{"compound": "orthorhombic In4P3Sb", "space_group": "Pmm2, No. 25", "method": "r2SCAN", "ρ_calc [g cm⁻³]": 5.019, "mean nearest-neighbour (NN) spacing [angstrom]": 2.594, "unit-cell parameter a [angstrom]": 4.292, "b [angstrom]": 8.594, "cell length c [angstrom]": 6.045, "⟨dNN⟩ (P site, 4-fold coordination) [angstrom]": 2.579}
{"compound": "cubic Mg7Si4Zn", "space_group": "P-43m, No. 215", "method": "r2SCAN", "ρ_calc [g cm⁻³]": 2.337, "mean nearest-neighbour (NN) spacing [angstrom]": 2.703, "unit-cell parameter a [angstrom]": 6.276, "⟨dNN⟩ (Si site, 8-fold coordination) [angstrom]": 2.718}
{"compound": "tetragonal Cu8Ru", "space_group": "I4/mmm, No. 139", "method": "r2SCAN", "ρ_calc [g cm⁻³]": 9.561, "mean nearest-neighbour (NN) spacing [angstrom]": 2.521, "unit-cell parameter a [angstrom]": 7.651, "cell length c [angstrom]": 3.616, "⟨dNN⟩ (Ru site, 12-fold coordination) [angstrom]": 2.572}
{"compound": "cubic O2Zr", "measured": "density = 5.89 g/cm³ (cubic, single crystal), a = 5.08 Å (fluorite)", "method": "r2SCAN", "ρ_calc [g cm⁻³]": 6.209, "mean nearest-neighbour (NN) spacing [angstrom]": 2.204, "unit-cell parameter a [angstrom]": 5.089, "⟨dNN⟩ (Zr site, 6-fold coordination) [angstrom]": 2.204}
{"compound": "rhombohedral Cu2F6Te", "space_group": "R-3, No. 148", "method": "r²SCAN+D3(BJ)", "ρ_calc [g cm⁻³]": 5.686, "mean nearest-neighbour (NN) spacing [angstrom]": 2.049, "unit-cell parameter a [angstrom]": 6.124, "cell length c [angstrom]": 9.947, "average first-shell bond length around the F site [angstrom]": 2.035}
{"compound": "rhombohedral Ge5SSe3Te", "space_group": "R3m, No. 160", "method": "PBEsol", "ρ_calc [g cm⁻³]": 5.689, "mean nearest-neighbour (NN) spacing [angstrom]": 2.676, "unit-cell parameter a [angstrom]": 3.941, "cell length c [angstrom]": 49.46, "⟨dNN⟩ (Ge site, 6-fold coordination) [angstrom]": 2.818}
{"compound": "tetragonal Au4BiSbSn2", "space_group": "I4/mmm, No. 139", "method": "PBEsol", "ρ_calc [g cm⁻³]": 12.13, "mean nearest-neighbour (NN) spacing [angstrom]": 2.828, "unit-cell parameter a [angstrom]": 5.704, "cell length c [angstrom]": 11.41, "⟨dNN⟩ (Sn site, 6-fold coordination) [angstrom]": 2.853}
{"compound": "SnPbHf2O6", "space_group": "R3m", "method": "r2SCAN", "ρ_calc [g cm⁻³]": 8.973, "mean nearest-neighbour (NN) spacing [angstrom]": 2.083, "unit-cell parameter a [angstrom]": 5.862, "cell length c [angstrom]": 14.53, "mean interatomic distance between lead and its 6 nearest neighbouring atoms [angstrom]": 2.711, "mean interatomic distance between tin and its 6 nearest neighbouring atoms [angstrom]": 2.632}
{"compound": "trigonal BaBr6LaNa", "space_group": "P3, No. 143", "method": "r2SCAN", "ρ_calc [g cm⁻³]": 4.655, "mean nearest-neighbour (NN) spacing [angstrom]": 3.110, "unit-cell parameter a [angstrom]": 8.173, "cell length c [angstrom]": 4.801, "⟨dNN⟩ (Ba site, 9-fold coordination) [angstrom]": 3.330}
{"compound": "monoclinic Ag3Cl6In2Li", "space_group": "C2, No. 5", "method": "r2SCAN", "ρ_calc [g cm⁻³]": 4.293, "mean nearest-neighbour (NN) spacing [angstrom]": 2.639, "unit-cell parameter a [angstrom]": 6.751, "b [angstrom]": 13.66, "cell length c [angstrom]": 6.789, "∠(a, c) of the conventional cell [deg]": 107.2}
{"compound": "monoclinic Au2Ba4O6S2Sr", "space_group": "C2/m, No. 12", "method": "r2SCAN", "ρ_calc [g cm⁻³]": 6.391, "mean nearest-neighbour (NN) spacing [angstrom]": 2.255, "unit-cell parameter a [angstrom]": 10.19, "b [angstrom]": 10.13, "cell length c [angstrom]": 7.557, "∠(a, c) of the conventional cell [deg]": 127.4}
{"compound": "orthorhombic AlAs3In2", "space_group": "C222_1, No. 20", "method": "r2SCAN", "ρ_calc [g cm⁻³]": 5.043, "mean nearest-neighbour (NN) spacing [angstrom]": 2.524, "unit-cell parameter a [angstrom]": 5.964, "b [angstrom]": 17.85, "cell length c [angstrom]": 5.957, "⟨dNN⟩ (As site, 4-fold coordination) [angstrom]": 2.582}
{"compound": "ScO2", "space_group": "Immm", "method": "r2SCAN", "ρ_calc [g cm⁻³]": 3.872, "mean nearest-neighbour (NN) spacing [angstrom]": 1.864, "unit-cell parameter a [angstrom]": 3.175, "b [angstrom]": 4.075, "cell length c [angstrom]": 10.20, "⟨dNN⟩ (Sc site, 8-fold coordination) [angstrom]": 2.226}
{"compound": "LaInAl", "space_group": "P63/mmc", "method": "PBEsol", "ρ_calc [g cm⁻³]": 6.180, "mean nearest-neighbour (NN) spacing [angstrom]": 2.961, "unit-cell parameter a [angstrom]": 4.789, "cell length c [angstrom]": 7.594, "⟨dNN⟩ (In site, 3-fold coordination) [angstrom]": 2.765}
{"compound": "GaGeSb2", "space_group": "R-3m", "method": "r2SCAN", "ρ_calc [g cm⁻³]": 6.712, "mean nearest-neighbour (NN) spacing [angstrom]": 2.878, "unit-cell parameter a [angstrom]": 4.064, "cell length c [angstrom]": 20.03, "⟨dNN⟩ (Ga site, 6-fold coordination) [angstrom]": 2.877}
{"compound": "Pd3PtS4", "space_group": "Fmmm", "method": "r2SCAN", "ρ_calc [g cm⁻³]": 7.095, "mean nearest-neighbour (NN) spacing [angstrom]": 2.324, "unit-cell parameter a [angstrom]": 6.990, "b [angstrom]": 6.992, "cell length c [angstrom]": 12.31, "mean interatomic distance between platinum and its 4 nearest neighbouring atoms [angstrom]": 2.320}
{"compound": "BeHg6Se5Te2", "space_group": "R3m", "method": "r2SCAN", "ρ_calc [g cm⁻³]": 7.535, "mean nearest-neighbour (NN) spacing [angstrom]": 2.607, "unit-cell parameter a [angstrom]": 4.351, "cell length c [angstrom]": 75.12, "⟨dNN⟩ (Be site, 4-fold coordination) [angstrom]": 2.506}
{"compound": "BaSrAgAuO4", "space_group": "P-1", "method": "r2SCAN", "ρ_calc [g cm⁻³]": 7.357, "mean nearest-neighbour (NN) spacing [angstrom]": 2.170, "unit-cell parameter a [angstrom]": 3.701, "b [angstrom]": 6.080, "cell length c [angstrom]": 6.280, "mean interatomic distance between strontium and its 6 nearest neighbouring atoms [angstrom]": 2.563}
{"compound": "Na2Rb2SSe", "space_group": "P4mm", "method": "HSE06", "ρ_calc [g cm⁻³]": 2.718, "mean nearest-neighbour (NN) spacing [angstrom]": 2.876, "unit-cell parameter a [angstrom]": 4.956, "cell length c [angstrom]": 8.156, "⟨dNN⟩ (Rb site, 4-fold coordination) [angstrom]": 3.285}
{"compound": "rhombohedral Mo2Ta2V", "space_group": "R-3m, No. 166", "method": "r2SCAN", "ρ_calc [g cm⁻³]": 12.53, "mean nearest-neighbour (NN) spacing [angstrom]": 2.717, "unit-cell parameter a [angstrom]": 4.460, "cell length c [angstrom]": 13.96, "⟨dNN⟩ (Ta site, 14-fold coordination) [angstrom]": 2.939}
{"compound": "NiSi2", "space_group": "Fm-3m", "system": "+1% biaxial strain in the (001) plane", "measured": "unstrained NiSi2 (cubic, Fm-3m): density = 4.83 g/cm³ (298 K)", "method": "r2SCAN", "ρ_calc [g cm⁻³]": 4.856, "mean nearest-neighbour (NN) spacing [angstrom]": 2.337, "smallest first-neighbour distance of nickel [angstrom]": 2.337, "d_max from Ni to its first coordination shell [angstrom]": 2.337, "strain component in the direction normal to (001) [%]": -1.291}
{"compound": "NaSbS2", "space_group": "C2/c", "measured": "a = 8.23, b = 8.25, c = 6.84 Å (on the paper's own axes); NaSbS2 (β, NaCl type, high-temperature modification, Fm-3m): density = 3.54 g/cm³ (directly measured, not X-ray density)", "method": "PBEsol", "ρ_calc [g cm⁻³]": 3.776, "mean nearest-neighbour (NN) spacing [angstrom]": 2.576, "unit-cell parameter a [angstrom]": 8.030, "b [angstrom]": 8.065, "cell length c [angstrom]": 6.809, "∠(a, c) of the conventional cell [deg]": 123.6}
{"compound": "tetragonal CaN2Si", "space_group": "I-42d, No. 122", "method": "r2SCAN", "ρ_calc [g cm⁻³]": 3.332, "mean nearest-neighbour (NN) spacing [angstrom]": 1.920, "unit-cell parameter a [angstrom]": 5.230, "cell length c [angstrom]": 7.009, "⟨dNN⟩ (Ca site, 4-fold coordination) [angstrom]": 2.428}
{"compound": "tetragonal AsCa2NaRbSb", "space_group": "P4mm, No. 99", "method": "r2SCAN", "ρ_calc [g cm⁻³]": 2.989, "mean nearest-neighbour (NN) spacing [angstrom]": 3.072, "unit-cell parameter a [angstrom]": 5.261, "cell length c [angstrom]": 7.733, "⟨dNN⟩ (Na site, 14-fold coordination) [angstrom]": 4.005}